First-principles data

GGA-PBE gives Hf3TiTe8 (P2/m) (remark: doubtful: the average over energy may be far from the value at the Fermi level itself, and can even change the other way) a density of states within about 0.4 eV of the Fermi level of 0.338 states/eV per atom.
GGA-PBEsol gives the (010) LiNaS₂ surface (C2/m, No. 12) (6.9 Å thick film) a calculated band gap of 0.9 eV.
r2SCAN+SOC predicts that In substituting for Ge (5-fold site) in LaIrGe3 (I4mm) (1 in 15) (remark: doubtful: it includes the strain energy of another functional's geometry) has a substitution energy of 0.6 eV.
GGA-PBEsol predicts that C at the N position (CN) in WC-type NbN (1 out of 18) has a lattice constant a of 2.940 Å, a lattice constant c of 2.854 Å, a mean distance from the doped site to its 6 nearest neighbours of 2.217 Å and a change in volume per atom of 0.222 %.
GGA-PBEsol predicts that Si₂CGe (R3m, No. 160) has a density of states within about 0.4 eV of the Fermi level of 0.222 states/eV per atom.
GGA-PBE predicts that the (100) AlGa₂As₂Sb surface (I4̄m2, No. 119) (4.2 Å thick film) has an electron affinity of 3.9 eV.
PBE0@PBE predicts that MgH₂MoO₅ (P1̄, No. 2) has a calculated band gap of 6.6 eV.
r²SCAN predicts that the (112̄0) Zr₂Hf₂CN₃ surface (R3m, No. 160) (4.8 Å thick film) (remark: doubtful: it includes the strain energy of another functional's geometry) has a surface energy of 3.2 J/m2.
AM05 predicts that the (010) surface of InGaS3 (Cc) (10.0 Å film) has a calculated band gap of 0.6 eV. When bulk InGaS3 (P61) is measured, the band gap is 2.73 eV (imaging spectroscopic ellipsometry).
GGA-PBE gives ZrCo₂Si₂ (I4/mmm, No. 139) a density of states within about 0.2 eV of the Fermi level of 0.549 states/eV per atom.
PET-OMat-S (machine-learned potential) gives the (11-20) surface of Ag2ClBr (R-3m) (4.1 Å film) a surface energy of 0.0 J/m2.
GGA-PBE gives a neutral missing N atom (VN) in Fe₇MnN₂ (P4/mmm, No. 123) (simulation box of 40 atoms) a density of states within about 0.4 eV of the Fermi level of 1.017 states/eV per atom, a spin polarisation near the Fermi level of -38.94 %, a net spin moment of the cell of 82.11 μB and a largest spin moment on one atom of 3.590 μB.
PET-OMAD-S (machine-learned potential) predicts that the (010) In₂Sc₂YN₅ surface (Immm, No. 71) (9.3 Å thick film) has a surface energy of 1.0 J/m2.
GGA-PBEsol gives Ga₄InAs₅ (R3m, No. 160) a lowest optical phonon at the zone centre (negative if imaginary) of 36.47 cm⁻¹.
GGA-PBE gives the (100) Nb₂CN surface (C2/m, No. 12) (13.4 Å thick film) a mean distance to the nearest neighbour of 2.162 Å, a distance between the film's outermost nuclei of 11.43 Å and a shortest distance between two atoms of 2.042 Å.
GGA-PBEsol gives NbHfCN (P3m1, No. 156) a density of states within about 0.2 eV of the Fermi level of 0.176 states/eV per atom and a mean Fermi velocity of 4.974 10⁵ m/s.